First-principles data

Calculations on a (101̄1)-oriented surface of Sr₄SnO₆ in R3̄c, #167 (top layer O, then 2 Sr, from the bulk band edges) with r²SCAN yield an IP of 4.02 eV.

With HSE, we obtain for the (100) surface of Sb2Se3 in Fdd2 (ending in Sb over Se, from the bulk band edges) an IP of 4.53 eV. Experimentally, Sb2Se3 (orthorhombic, Pbnm setting, Pnma) has an ionisation energy of 5.13 eV ((100) face, XPS valence band edge and secondary electron cut-off).

With HSE, we obtain for a (112̄1)-oriented surface of Sr₃ZnNb₂O₉ in P3̄m1, #164 (top layer O (out of NbO₂), then SrO, NbO (out of NbO₂) and SrO, from the bulk band edges) an IP of 6.19 eV.

With HSE, we obtain for a (11̄1)-oriented surface of NaP₁₅ in P1̄, #2 (top layer 3 P, then 3 P and 3 P, from the bulk band edges) an IP of 5.82 eV.

Calculations on a (101)-oriented surface of ordered ZnSn₀.₅Si₀.₅As₂ in I4̄, #82 (top layer half a plane of Zn, then As, from the bulk band edges) with HSE yield an IP of 5.22 eV.

Calculations on a (011)-oriented surface of ThSe₂ in Pnma, #62 (top layer Se, then Se and Th, from the bulk band edges) with HSE yield an IP of 5.74 eV.

With r2SCAN+rVV10, we obtain for the (11-20) surface of CuPt-ordered In2AsP in R3m (ending in In2AsP over In2AsP, from the bulk band edges) an IP of 5.15 eV.

Calculations on a (011̄)-oriented surface of ordered Sb₂Se₀.₇₅S₂.₂₅ in P1̄, #2 (top layer 2 S, then Se, from the bulk band edges) with HSE yield an IP of 6.22 eV.